1. Pb₂HfTiO₆ [#99]: MACE-MPA-0 (machine-learned potential) volume per atom 14 Å^3/atom
2. romarchite (tin monoxide): PBE+rVV10L volume per atom 18 Å^3/atom [measured: volume = 18.13 Å³/atom (296 K, diffraction)]
3. SnPb₄SSe₄ [#107]: rev-vdW-DF2 volume per atom 28 Å^3/atom
4. CaPbO₂ [#51]: GGA-PBEsol volume per atom 16 Å^3/atom
5. AlBCSe [#156]: DFT-LDA volume per atom 12 Å^3/atom
6. BaRh2 [Fd-3m]: MACE-MPA-0 (machine-learned potential) volume per atom 21 Å^3/atom
7. In₂AlP₃ [#119]: GGA-PBEsol volume per atom 24 Å^3/atom
8. PtPb₂ [#139]: PBE+D3(BJ) volume per atom 24 Å^3/atom
9. Sn3SiO8 [Immm], +2.25% biaxial strain in the (001) plane: rigid-ion Morse (force field) volume per atom 11 Å^3/atom
10. H-lanthanum borate, -2% uniaxial strain along [001]: GGA-PBE volume per atom 13 Å^3/atom [measured: unstrained LaBO3 (P21/m): volume = 12.86 Å³/atom (diffraction)]
11. titanium orthosilicate [#65], +0.8% uniaxial strain along [100]: GGA-PBE volume per atom 9 Å^3/atom
12. trigonal selenium: MACE-MPA-0+D3(BJ) (machine-learned potential) (remark: doubtful: it relaxed to a cell whose proportions differ from the given one's by over 8%) volume per atom 29 Å^3/atom [measured: volume = 26.10 Å³/atom (diffraction)]